DFT results

[PET-OMat-S (machine-learned potential)] Ni2Co3 [C2/m]: shear modulus (Hill average) = 95.73 GPa, Young's modulus (Hill average) = 242.6 GPa, Poisson's ratio (Hill average) = 0.267, longitudinal speed of sound in a polycrystal = 5.772 km/s, transverse speed of sound in a polycrystal = 3.252 km/s, elastic Debye temperature = 487.4 K
[r2SCAN-L] Al2RhMo5 [P-4m2]: calculated band gap = 0.00 eV
[DFT (PBEsol)] Ga [R-3m]: volume = 21.5 Å³/atom [expt.: Ga (Cmcm): volume = 18.68 Å³/atom (257 K, diffraction)]
[HISS] CuFr5O2Te [P4/mmm], -3% biaxial strain in the (110) plane, other dimensions held: lowest optical phonon at the zone centre (negative if imaginary) = 27.56 cm⁻¹